DFT results

- Sr2AlO3H (space group I4mm): r²SCAN atomic volume 12.9 Å^3/atom
- InScMo2O8 (space group P-3m1): PET-MAD-S 1.6 (machine-learned potential) atomic volume 17.9 Å^3/atom
- Ba2AgCuTe2F2 (space group P-4m2), external pressure of 4 GPa: LDA atomic volume 20.9 Å^3/atom
- InGa5Sb6 (space group R3), under biaxial strain of -2% in the (0001) plane: HSE06 atomic volume 28.9 Å^3/atom
- MnSeTe (space group P3m1): r2SCAN+rVV10 atomic volume 23.5 Å^3/atom
- CdZn3O4 (space group P-4m2): LDA atomic volume 12.2 Å^3/atom
- Al3GaSe8 (space group P1): HSE06+D3(BJ) atomic volume 24.3 Å^3/atom
- A15 Nb3Rh: MS-PBEl atomic volume 16.9 Å^3/atom; vs lab value: volume = 16.73 Å³/atom (diffraction)
- ZrPtS3Te (space group P3m1), under biaxial strain of -1% in the (0001) plane: HSE06+D3(BJ) atomic volume 21.1 Å^3/atom
- MgCu4P2 (space group P4_2/mnm): PBEsol atomic volume 13.3 Å^3/atom
- V3TaN (space group Pm-3m): LDA atomic volume 12.1 Å^3/atom
- La2Ge2Se (space group R-3m), at 2 GPa: LDA atomic volume 23.9 Å^3/atom
- galena (PbS) (space group Fm-3m), +1% [110] uniaxial strain: r²SCAN atomic volume 26.8 Å^3/atom; vs lab value: unstrained PbS (Fm-3m): volume = 25.98 Å³/atom (200 K, diffraction)
- PtS (space group P4_2/mmc), external pressure of 9 GPa: HSE06 atomic volume 17.5 Å^3/atom; vs lab value: PtS (P42/mmc) at ambient pressure: volume = 18.36 Å³/atom (diffraction)
- ScBiO4 (space group P2/c): r²SCAN atomic volume 12.6 Å^3/atom
- Cs2SnTeO6 (space group R3): SevenNet-l3i5 (machine-learned potential) atomic volume 20.3 Å^3/atom
- TaMoB2 (space group C2): HSE06 atomic volume 10.7 Å^3/atom
- Sc4Zr2Cr2ON (space group I4/mmm): PBEsol atomic volume 16.6 Å^3/atom
- NaHf2N3 (space group P-3m1), -0.5% biaxial strain in the (0001) plane: HSE06 atomic volume 12.5 Å^3/atom
- LuSc3S4F4 (space group I4mm), under biaxial strain of +0.75% in the (110) plane: HSE06 atomic volume 14.3 Å^3/atom
- Pd5Pt3Si4 (space group I-42m): TM atomic volume 15.2 Å^3/atom
- Ta2Ti2MoP5 (space group P-6m2): AM05 atomic volume 14.9 Å^3/atom
- Cr6S (space group P-31m): LDA atomic volume 11.7 Å^3/atom
- Co4N (space group Pm-3m), under biaxial strain of -3% in the (111) plane: r²SCAN atomic volume 9.9 Å^3/atom